First-principles data

crystal, space group, case, theory, remark, result, measured
Ga3Al3As5Sb, Cm, -, MACE-MPA-0+D3(BJ) (machine-learned potential), -, lowest zone-center optical phonon frequency (negative if imaginary) 53.07 cm⁻¹, -
Pt3IrAl4, R3, -, PET-OMat-S (machine-learned potential), -, ΔEf -0.99 eV atom⁻¹, -
strontium copper iron oxide (Sr3CuFe2O6), P4/mmm, -, r²SCAN, -, electronic density of states near the Fermi level (within about 0.4 eV) 0.222 states/eV per atom; spin polarization near the Fermi level -43.00 %; maximum local spin moment 2.969 Bohr magnetons, -
Zn2Ge3Cu3O8, P4mm, -, LDA, doubtful: it relaxed to a cell whose proportions differ from the given one's by over 8%, electronic density of states near the Fermi level (within about 0.4 eV) 0.301 states/eV per atom; maximum local spin moment 0.000 Bohr magnetons, -
ordered Sn0.25Ge0.75, P3m1, -, PET-MAD-S 1.6 (machine-learned potential), -, atomic volume 26.1 Å3/atom, -
titanium(II) bromide, -, "two-dimensional structure, +2.4% uniaxial strain along the shortest lattice vector", PBEsol+SOC, -, calculated band-gap energy 0.15 eV, -
HfMoN2, P-6m2, -, PBE, -, electronic density of states near the Fermi level (within about 0.2 eV) 0.639 states/eV per atom, -
Mo4S3Se3Te2, P3m1, "+2.4% biaxial strain in the (0001) plane, other dimensions held", PET-OMat-S+D3(BJ) (machine-learned potential), -, elastic strain energy 15.62 meV per atom; average in-plane stress (σxx + σyy)/2 (tensile > 0) 5.013 GPa, -
B20 cobalt monogermanide, -, -, LDA, -, atomic volume 11.6 Å3/atom, -
Cd2SiO4, I4/mmm, -, GW (G₀W₀@PBE), -, calculated band-gap energy 1.57 eV, -
titanium(IV) oxide-II, Pbcn, -0.5% strain applied along the [001] axis, rigid-ion Morse (force field), -, elastic strain energy 0.267 meV per atom; uniaxial stress (tension positive) -1.629 GPa, -
ordered Ba0.5Ca0.5Mg2As2, P2/m, -, PET-OMAD-S (machine-learned potential), -, bulk modulus B0 48 GPa, -
indium gallium aluminum phosphide (InGaAlP3), P3m1, +3% isotropic strain within the (0001) plane, PBEsol, -, lattice parameter a 4.074 Å; lattice parameter c 9.553 Å; mass density 3.682 g/cm3; mean nearest-neighbour (NN) spacing 2.401 Å; shortest P nearest-neighbour distance 2.351 Å; longest center-to-vertex distance in the P coordination polyhedron 2.553 Å, -
ordered In0.5GaAl0.5O3, R3, -1.5% strain applied along the [0001] axis, PBEsol, -, mean lateral strain ε_lat 0.333 %, -
wurtzite beryllium monoxide, P63mc, +0.5% isotropic strain within the (0001) plane, Tersoff (force field), -, atomic volume 7.5 Å3/atom, unstrained BeO (P63mc): volume = 6.90 Å³/atom (diffraction)
Cd3In2SiO8, Cm, -, MACE-MPA-0 (machine-learned potential), -, ΔEf -1.50 eV atom⁻¹, -
NaGeI3, R3m, -, HSE06@PBE, -, calculated min. direct gap 1.460 eV, -
Cd3S2Se, C2, cell parameters taken from Hg3S2Se, LDA, -, calculated band-gap energy 0.00 eV, -
orthorhombic CsPbBr3, Pnma, -, PBEsol, without LO-TO splitting, highest phonon wavenumber at q = 0 (without LO–TO splitting) 145 cm⁻¹, -
MgZnSi2N4, Pc, +2.4% uniaxial strain along [010], HSE06, -, calculated band-gap energy 4.88 eV, -
Li3PSeS3, Aem2, -, PBE, -, ΔEf -0.89 eV atom⁻¹, -
Cd3SeTe2, P-3m1, at a pressure of 1.5 GPa, PBEsol, -, lattice parameter a 4.105 Å; lattice parameter c 10.23 Å; mass density 7.468 g/cm3; mean nearest-neighbour (NN) spacing 2.894 Å; shortest Te nearest-neighbour distance 2.957 Å; longest center-to-vertex distance in the Te coordination polyhedron 2.975 Å, -
ordered TaGe0.5Si1.5, Amm2, -, PW91, -, ΔEf -0.29 eV atom⁻¹, -
vanadium niobium oxide (VNbO4), Cmmm, +1.6% isotropic strain within the (001) plane, PBEsol, -, total magnetic moment per atom 0.29 μ_B/atom, -
In2B4N5P, P3m1, -, PET-MAD-S 1.6 (machine-learned potential), doubtful: it includes the strain energy of another functional's geometry, ΔEf 0.35 eV atom⁻¹, -
lanthanum lead tantalum oxide (LaPb2TaO6), Pmm2, -, RPBE, doubtful, mh* (harmonic average over directions) 0.982 mₑ, -
ordered Mg0.5Zn0.5Ga0.5Al1.5O4, R3m, -, HSE06@PBE, -, calculated min. direct gap 5.807 eV, -
tungsten zirconium sulfide (WZrS4), C2, -, PBE, -, energy relative to the I-4 ordering -69.72 meV per atom, -
Ag2Cu2PF, P4mm, at a pressure of 20 GPa, LDA, -, electronic density of states near the Fermi level (within about 0.2 eV) 0.253 states/eV per atom, -
MnFeNi6, P4/mmm, "+1.6% biaxial strain in the (001) plane, other dimensions held", WC, -, total magnetic moment per atom 1.24 μ_B/atom, -
strontium zinc phosphide (SrZn2P2), P-3m1, under +1.5% shear between [11-20] and [0001], PBEsol, -, lowest zone-center optical phonon frequency (negative if imaginary) 81.35 cm⁻¹, -
ordered Sc0.5In0.5N, R-3m, -, PBEsol, -, lowest zone-center optical phonon frequency (negative if imaginary) 133.2 cm⁻¹; ⟨ε∞⟩ 9.093; static refractive index n(0) averaged over directions 3.015; linear birefringence (e-ray index minus o-ray index) -0.088, -